Simulation summary

Formula  Space group  Case  measured  Method  Remark  Mean atomic volume [Å3/atom]
TiVGe2Si2  F222  -  -  DFT (r2SCAN)  -  14.1
Hf2Zr3TiN6  P-62m  -  -  TM  -  11.4
ScAlN2  Cmmm  -  -  PET-OMat-S+D3(BJ) (machine-learned potential)  -  12.8
Y2CrN  R-3m  +1.5% biaxial strain in the (0001) plane  -  DFT (PBEsol)  -  19.1
NbW3  P4/mmm  -  -  DFT (PBEsol)  -  16.1
CsNaZn2Sb2  P-3m1  -  -  hybrid DFT (HSE06)  -  31.2
Zn4Si  I4/m  -  -  DFT (PBEsol)  -  14.4
TiZn  P4/mmm  -  -  DFT (PBEsol)  -  14.8
Si4GeSn3  Cmm2  +1.5% equibiaxial strain in (001)  -  PET-MAD-S 1.6 (machine-learned potential)  -  26.0
CoBi2O6  P-31m  ε_[0001] = +0.8%, uniaxial  -  hybrid DFT (HSE06)  -  12.8
ScGa4AlSb6  P3m1  -  -  PET-OMAD-S (machine-learned potential)  -  29.6
TeSe2  C2  ε_[010] = +1.6%, uniaxial  -  SevenNet-l3i5+D3(BJ) (machine-learned potential)  doubtful: it relaxed to a cell whose proportions differ from the given one's by over 8%  27.4
Y2HfP3  I4/mmm  -  -  hybrid DFT (HSE06)  -  20.7
Al3BSb2As2  Amm2  -  -  HSE12s  -  23.2
Ti4Rh3Au5  C2/m  -  -  DFT (PBEsol)  -  15.5
SnSi2Ge3  Cm  +1% equibiaxial strain in (001)  -  GFN1-xTB (tight binding)  -  24.8
Zr4Ta4AgAu3  I4mm  -  -  PET-OMAD-S (machine-learned potential)  -  18.6
GeSb2Te4  R3m  ε_[11-20] = +3%, uniaxial  -  r²SCAN+rVV10  -  31.9
MgHgSe2  C2/m  -  -  DFT (PBEsol)  -  24.1
Ni3Sn4  C2/m  external pressure of 10 GPa  Ni3Sn4 (C2/m) at ambient pressure: volume 17.86 Å³/atom (diffraction)  DFT (LDA)  -  15.8
MnCu2SiS4  Pmn2_1  -  -  PET-OMat-S (machine-learned potential)  -  18.6
AgAu5Sn2  I4/mmm  -  -  DFT (r2SCAN)  -  19.0
β-NaFeO2-type MgSiN2  -  -  -  DFT (r2SCAN)  -  10.6
Pb4CdS3Se2  R3m  -  -  AM05  -  25.6